First-principles data

PBEsol predicts that AuAg8(110) surface (I4/mmm) (6.1 Å film) has a work function Φ of 4.4 eV.

GW (G₀W₀@r²SCAN) gives Ge3SeTe2(11-20) surface (P3m1) (6.1 Å film) a calculated band-gap energy of 1.5 eV.

r2SCAN gives In2AlF6 (C2/m) a mean atomic volume of 14 Å3/atom.

HSE06 gives Cs4BeP2 (R-3m) a calculated widest DOS gap near the Fermi level EF of 1.704 eV and a calculated ε(lowest unoccupied) − ε(highest occupied) of 1.704 eV.

HISS predicts that a tantalum dopant on a gallium site in Ga2S2Te (I4_1md) (1 in 16) (remark: doubtful) has a calculated widest DOS gap near the Fermi level EF of 1.877 eV.

r²SCAN+D3(BJ) predicts that LaGaOSe2 (Pca2_1) has a calculated widest DOS gap near the Fermi level EF of 1.978 eV and a calculated ε(lowest unoccupied) − ε(highest occupied) of 1.978 eV.

r2SCAN gives Ba3Fe2SnO9 (P-3m1) a B0 of 156 GPa.

rVV10 gives Pt3SeS5 (Cm) a B0 of 53 GPa.

r2SCAN gives Ni2Cu3Ag3Al2 (Pm) a magnetic moment per atom of 0.1 μ_B/atom.

OFR2 predicts that a tin dopant on an indium site (site 3 of 3) in InAlPSb (Pmm2) (1 in 6) has a calculated widest DOS gap near the Fermi level EF of 0.297 eV and a calculated ε(lowest unoccupied) − ε(highest occupied) of 0.000 eV.

HSE06 gives a neutral missing copper atom (site 3 of 3) in RuCu3Al6 (P3m1) (30-atom cell) a DOS within ~0.4 eV of EF of 0.197 states/eV per atom.

DD-r²SCANH+SOC predicts that an iridium dopant on a gallium site in wolframite-type gallium tantalate (25% Ir) has a calculated widest DOS gap near the Fermi level EF of 3.692 eV and a calculated ε(lowest unoccupied) − ε(highest occupied) of 3.692 eV. As measured, undoped GaTaO4 (P2/c) has a band gap of 4.61 eV (powder, diffuse reflectance).